Simulation summary

1. Mn₂PdNi₅ (Pmmm, No. 47): DFT-PBEsol net magnetic moment μ 1.15 μB/atom
2. wurtzite CdTe (P6₃mc, No. 186): revPBE+SOC computed smallest valence-to-conduction band gap at the same k-point 0.587 eV; vs experiment: CdTe (wurtzite, P63mc): band gap = 1.53 eV (nanostructure, micro-photoluminescence)
3. LiGaSiO₄ (C2/m, No. 12), external pressure of 8 GPa: DFT-r2SCAN computed smallest valence-to-conduction band gap at the same k-point 4.831 eV
4. Cu₂CN₂ (I4/mmm, No. 139): MACE-MPA-0 (machine-learned potential) formation enthalpy 0.32 eV atom⁻¹
5. ZrSiO₄ (Cmmm, No. 65): DFT-PBEsol arithmetic mean of the Voigt and Reuss shear moduli 126.9 GPa, polycrystalline Young's modulus (Hill) 325.2 GPa; vs experiment: ZrSiO4 (phase not stated): Young's modulus = 195 GPa (298 K); ZrSiO4 (zircon, I41/amd): shear modulus = 109 GPa (single crystal, 298 K, isotropic average, nonmetamict)
6. ordered Si₀.₅Ge₀.₅ (Cm, No. 8), -0.8% [010] uniaxial strain: Tersoff (force field) total energy per atom referenced to zero strain 0.603 meV/atom, σ (uniaxial, tension positive) -1.134 GPa
7. alpha-NaOH (Cmcm), +5.4% shear strain between [100] and [010]: DFT-r2SCAN computed smallest valence-to-conduction band gap at the same k-point 3.430 eV
8. MnFe₄ (I4/mmm, No. 139), ε_biax = -2% in the (001) plane: WC (remark: doubtful) electronic density of states near the Fermi level (within about 0.2 eV) 1.197 states/eV per atom, spin polarisation in the vicinity of the Fermi level 1.14 %, largest local spin magnetic moment μ_spin 1.641 Bohr magnetons
9. ScTiAl2O6 (I-42m), at 5 GPa: DFT (LDA) cell parameter a 4.969 Å, cell length c 7.099 Å, calculated density 4.600 g/cm^3, average nearest-neighbor distance 1.876 Å, average distance from the Ti site to its 8 nearest neighbors 2.285 Å
10. ordered W₀.₅Mo₀.₅Co₃ (P-6m2, No. 187): SCAN electronic density of states near the Fermi level (within about 0.2 eV) 0.625 states/eV per atom, spin polarisation in the vicinity of the Fermi level 22.10 %, largest local spin magnetic moment μ_spin 0.728 Bohr magnetons
11. Ga₆InSb₇ (R3m, No. 160): PET-MAD-S 1.6 (machine-learned potential) elastic stiffness coefficient c44 23.60 GPa
12. HfWTi₂O₈ (Pmmm, No. 47): SCAN largest local spin magnetic moment μ_spin 0.920 Bohr magnetons
13. V₂O₃ (Ia-3, No. 206): DFT-PBE largest local spin magnetic moment μ_spin 1.962 Bohr magnetons; vs experiment: ordered moment = 0.4 μB (cubic bixbyite, for V, 4 K, neutron powder diffraction)
14. cubic EuTiO₃, ε_biax = +2.4% in the (110) plane: DFT-PBEsol largest local spin magnetic moment μ_spin 6.495 Bohr magnetons, total energy per atom referenced to zero strain 13.65 meV/atom, mean biaxial stress (tension positive) 7.853 GPa
15. MgPbS2 (Pmmn): MACE-MPA-0 (machine-learned potential) softest optical mode frequency at q = 0 (negative if unstable) -106.9 cm⁻¹
16. Fe2PtPd3Ni2 (Pmm2), -0.8% biaxial strain in the (001) plane: SevenNet-l3i5 (machine-learned potential) total energy per atom referenced to zero strain 1.277 meV/atom, mean biaxial stress (tension positive) -1.937 GPa